DFT results

Calculations on FeB-type zirconium monogermanide with PET-MAD-S 1.6 (machine-learned potential) yield an E_form of -0.9 eV per atom.

With DFT (r2SCAN), we obtain for Hg2Zn3O5 (space group R3m, No. 160) (remark: doubtful: it includes the strain energy of another functional's geometry) an E_form of -1.0 eV per atom.

Calculations on ZrAg (space group Pm-3m, No. 221) with DFT (LDA) yield an E_form of 0.0 eV per atom.

Calculations on NbMoTi2Si4 (space group Pmm2, No. 25) with DFT (r2SCAN) yield an E_form of -0.4 eV per atom.

With PBE+D3, we obtain for MgSiO3 (magnesium metasilicate) (space group Cm, No. 8) (remark: doubtful: it includes the strain energy of another functional's geometry) an E_form of -2.6 eV per atom. Measurements on MgSiO3 (enstatite, Pbca) find a formation enthalpy of -1547.8 kJ/mol (298 K).

With DFT (PBEsol), we obtain for BiSbSeTe2 (space group Imm2) an E_form of -0.1 eV per atom.

Calculations on tetragonal lead titanate with DFT (PBEsol) yield an E_form of -2.4 eV per atom. Experimentally, it has a formation enthalpy of -1194 kJ/mol (298 K, Kubaschewski's thermochemical tables).

Calculations on Sc2TaNbO8 (space group C2, No. 5) with DFT (PBE) yield an E_form of -3.1 eV per atom.

With BLYP, we obtain for FeSb (space group P63/mmc) (spins ferromagnetic) (remark: doubtful) an E_form of 0.2 eV per atom. As measured, FeSb (P63/mmc) has a formation enthalpy of -10 kJ/mol.

Calculations on NbPtSe2Te2 (space group Pm) with DFT (LDA) (remark: doubtful: it includes the strain energy of another functional's geometry) yield an E_form of -0.4 eV per atom.

With DFT (PBEsol), we obtain for Al5P2As3 (space group R3m, No. 160) an E_form of -0.5 eV per atom.

Calculations on Al3BP2As2 (space group Pmm2, No. 25) with SevenNet-0 (machine-learned potential) yield an E_form of -0.3 eV per atom.

With revPBE, we obtain for fluorite titanium dioxide (space group Fm-3m, No. 225) (remark: doubtful: it includes the strain energy of another functional's geometry) an E_form of -2.6 eV per atom. When TiO2 (phase not stated) is measured, the formation enthalpy is -944.7 kJ/mol (298 K).

Calculations on AgBiPI (space group R3m, No. 160) with PET-OMat-S (machine-learned potential) yield an E_form of -0.1 eV per atom.

With PET-MAD-S 1.6 (machine-learned potential), we obtain for MgHg3S3Se (space group Pm, No. 6) an E_form of -0.6 eV per atom.

With DFT (LDA), we obtain for AgGaTeSe (space group Pm, No. 6) an E_form of -0.2 eV per atom.

Calculations on Zr6CN5 (space group C2/m, No. 12) with DFT (PBEsol) yield an E_form of -1.8 eV per atom.

With DFT (PBEsol), we obtain for MgPd6Au (space group P4/mmm) an E_form of -0.3 eV per atom.

Calculations on Ca2PF (space group P-3m1, No. 164) with DFT (r2SCAN) yield an E_form of -2.0 eV per atom.

Calculations on Li2SmNd (space group Fm-3m, No. 225) with DFT (r2SCAN) yield an E_form of 0.2 eV per atom.

Calculations on Cu2Br3 (space group R-3c, No. 167) with DFT (PBE) (remark: doubtful) yield an E_form of -0.4 eV per atom.

With MACE-MPA-0 (machine-learned potential), we obtain for CsTiOSe (space group Pmm2, No. 25) (remark: doubtful: it relaxed to a cell whose proportions differ from the given one's by over 8%) an E_form of -1.6 eV per atom.

With PET-OMat-S (machine-learned potential), we obtain for MgHfAs2 (space group I-42d, No. 122) an E_form of -0.5 eV per atom.

With vdW-DF2, we obtain for NaAgCl2 (space group P3m1) an E_form of -1.5 eV per atom.